Calculated properties

- Zn4Cd6SeSTe8 (P1), -1% biaxial strain in the (001) plane: r2SCAN average volume per atom 30.4 Å³ per atom
- orthorhombic KLaAs (Imm2, #44): PET-OMat-S (machine-learned potential) enthalpy of formation -0.57 eV atom⁻¹
- GaB3N4 (Imm2), at 2 GPa: r2SCAN+D4 (remark: doubtful) hole effective mass (harmonic mean over directions) 0.737 m_0
- MgCd3Te4 (I-42m), +1.5% biaxial strain in the (110) plane: r2SCANh calculated band gap Eg 1.92 eV
- coesite (silica): GW (G0W0@r2SCAN) calculated direct band gap 9.218 eV, 50th-percentile optical transition energy 17.10 eV; vs experiment: SiO2 (P42/mnm): optical gap = 8.75 eV (single crystal, 290 K, optical absorption threshold)
- tetragonal MoCu2Al (P4/mmm, #123): HSE06 Debye temperature (elastic) 464.7 K
- cubic RhSn2 (Fm-3m, #225): rSCAN enthalpy of formation -0.39 eV atom⁻¹
- monoclinic Zr5NbC5 (C2/m, #12): PET-OMAD-S (machine-learned potential) (remark: without LO-TO splitting) highest phonon wavenumber at q = 0 (without LO–TO splitting) 606 cm^-1
- monoclinic Cu2In2S3Te (C2, #5), at 1 GPa: PBEsol average volume per atom 22.4 Å³ per atom
- tetragonal TaTiSi (P4/nmm, #129): LDA density of states N(E) averaged over approximately EF ± 0.2 eV 0.558 states/eV per atom
- V2Pt6B (Fm-3m): MACE-MPA-0 (machine-learned potential) Hill shear modulus 39.30 GPa, Young's modulus (Voigt–Reuss–Hill average) 111.0 GPa, C11 296.0 GPa, C12 169.0 GPa, C44 28.21 GPa, Poisson's ratio (Hill) 0.412
- orthorhombic MgSn2As2 (Cmc2_1, #36), -1% uniaxial strain along [100]: optB88-vdW calculated band gap Eg 0.00 eV
- cubic CdCoAl4O8 (F-43m, #216): PBEsol wavenumber of the lowest-lying optical phonon at the Brillouin zone centre (negative if imaginary) 154.2 cm^-1
- Ce2GeCl2 (P-3m1), at 6 GPa: rev-vdW-DF2 lattice constant a 4.206 Å, lattice constant c 7.906 Å, ρ 5.811 g/cm³, mean NN distance 2.818 Å, shortest Ge nearest-neighbour distance 2.917 Å, longest Ge–X distance (X = first-shell neighbor) 2.917 Å
- fct iron platinum, +1.5% shear strain between [110] and [001]: PET-OMat-S (machine-learned potential) strain energy 1.043 meV/atom, shearing stress 1.597 GPa
- monoclinic Nb2CoAl4 (Cm, #8): PBEsol density of states N(E) averaged over approximately EF ± 0.2 eV 0.577 states/eV per atom, spin polarization near EF -5.46 %, highest spin moment of any atom 0.414 Bohr magnetons
- trigonal RbCrS2O8 (P-3, #147): PBEsol+DMFT maximum dynamically screened moment of a d shell in the paramagnetic state 2.948 Bohr magnetons, maximum instantaneous local moment of a d shell 3.080 Bohr magnetons
- monoclinic C4H5F2NO2 (P2_1/c, #14): MACE-MPA-0+D3(BJ) (machine-learned potential) (remark: doubtful: it relaxed to a cell whose proportions differ from the given one's by over 8%) average volume per atom 9.8 Å³ per atom; vs experiment: volume = 9.49 Å³/atom (293 K, diffraction)
- tetragonal YNbSe4 (I4_1/a, #88), at 4 GPa: HSE06 lattice constant a 6.454 Å, lattice constant c 14.21 Å, ρ 5.583 g/cm³, mean NN distance 2.475 Å, shortest Nb nearest-neighbour distance 2.392 Å, longest Nb–X distance (X = first-shell neighbor) 2.392 Å
- orthorhombic TiCo2B4 (Immm, #71): PBEsol+DMFT maximum dynamically screened moment of a d shell in the paramagnetic state 0.145 Bohr magnetons, maximum instantaneous local moment of a d shell 1.562 Bohr magnetons, ratio of the quasiparticle effective mass to the band mass 1.261
- cubic YMgAl4 (F-43m, #216): PBEsol ρ 3.171 g/cm³, mean NN distance 2.893 Å, lattice constant a 7.738 Å, average Y-site bond length (16 nearest neighbors) 3.244 Å; vs experiment: YMgAl4 (MgZn2 type, P63/mmc): density = 3.48 g/cm³ (X-ray density, X-ray diffraction)
- orthorhombic Ge5STe4 (Imm2, #44): vdW-DF3-opt1 calculated band gap Eg 0.35 eV
- orthorhombic LaFeIrAsP (C222, #21): HSE06 (remark: without LO-TO splitting) highest phonon wavenumber at q = 0 (without LO–TO splitting) 438 cm^-1
- Cs2InBiBr6 (Fm-3m), +1% biaxial strain in the (001) plane: PBEsol electron band mass 0.11 m_0